Computed values

| compound | symmetry | case | method | volume per atom [Å³ per atom] | experiment |
|---|---|---|---|---|---|
| Ga$_{4}$N$_{2}$AsSb | #156 | - | DFT-r2SCAN | 17.6 | - |
| AgLaAlCa | #99 | - | DFT-HSE06 | 27.0 | - |
| ordered BaAl$_{0.5}$In$_{1.5}$Se$_{2}$Te$_{2}$ | #6 | - | DFT-r2SCAN | 35.2 | - |
| Ga$_{2}$BN$_{2}$P | #44 | -1% strain applied along the [001] axis | DFT-r2SCAN | 11.6 | - |
| SbCoF$_{6}$ | #148 | - | PET-OMat-S (machine-learned potential) | 15.9 | - |
| TiGeO$_{4}$ | #65 | - | PET-OMat-S (machine-learned potential) | 10.3 | - |
| ZrBa$_{2}$S$_{2}$Te$_{2}$ | #139 | - | DFT-r2SCAN | 31.9 | - |
| SbTeCl | P63mc | - | PET-OMAD-S+D3(BJ) (machine-learned potential) | 28.7 | - |
| Rh$_{2}$ScSi$_{2}$ | #69 | - | BEEF-vdW | 15.7 | - |
| AsTeBr | #186 | - | PET-OMat-S+D3(BJ) (machine-learned potential) | 28.2 | - |
| BaF2 | P63/mmc | - | DFT-PBEsol | 16.4 | BaF2 (Fm-3m): volume 19.86 Å³/atom (diffraction) |
| Zr2InZn6 | P6/mmm | - | PET-OMAD-S (machine-learned potential) | 16.8 | - |
| CoNiTe2O2 | P4mm | -1.2% biaxial strain in the (001) plane | DFT-PBEsol | 17.2 | - |
| CoPdAgIn | Pmmm | - | DFT-r2SCAN | 16.1 | - |
| BiCa$_{2}$Sb$_{2}$ | #71 | - | DFT-r2SCAN | 30.5 | - |
| Sn$_{3}$Pt$_{2}$Sc$_{3}$ | #189 | - | AM05 | 19.9 | - |
| BaSn2S3 | I4/mmm | - | DFT-r2SCAN | 27.9 | BaSn2S3 (P21/m): volume 26.70 Å³/atom (diffraction) |
| PdK$_{2}$S$_{2}$ | #71 | - | DFT-r2SCAN | 24.2 | - |
| Mn6N | P-31m | - | DFT (LDA) | 9.5 | - |
| TiCu$_{3}$LiS$_{4}$ | #215 | - | DFT-PBEsol | 17.6 | - |
| ordered W$_{0.5}$Mo$_{0.5}$S$_{1.75}$Se$_{0.25}$ | #156 | (0001) biaxial strain, ε = +0.75% | r2SCAN+D3(BJ) | 18.5 | - |
| AlNaSiSe$_{4}$ | #82 | - | DFT-HSE06 | 26.5 | - |
| AgScS$_{2}$ | #113 | - | DFT (LDA) | 17.9 | - |
| ordered Mg$_{0.5}$Cd$_{0.25}$Zn$_{0.25}$Se$_{0.5}$S$_{0.5}$ | #5 | - | DFT-PBEsol | 23.8 | - |
| Hg$_{3}$Mg$_{3}$S$_{4}$Se$_{2}$ | #99 | - | DFT-PBEsol | 20.0 | - |
| Bi$_{3}$Zn$_{4}$Ba$_{2}$P | #21 | (001) biaxial strain, ε = +3% | DFT-PBEsol | 26.2 | - |
| Ga$_{3}$AlIn$_{2}$P$_{4}$Sb$_{2}$ | #8 | - | DFT-HSE06 | 24.9 | - |
| In$_{2}$Sc$_{2}$Y$_{3}$N$_{7}$ | #139 | - | DFT-r2SCAN | 13.2 | - |
| InAgSc$_{2}$ | #123 | at 1 GPa | revTPSS | 20.5 | - |
| GaLuO$_{3}$ | #155 | - | DFT-r2SCAN | 11.6 | - |
| Cu$_{4}$FeS$_{4}$ | #121 | at 4.5 GPa | DFT-HSE06 | 16.3 | - |
| ordered Sn$_{0.75}$Ge$_{0.25}$Se | #6 | -2.25% strain applied along the [010] axis | rVV10 | 27.8 | - |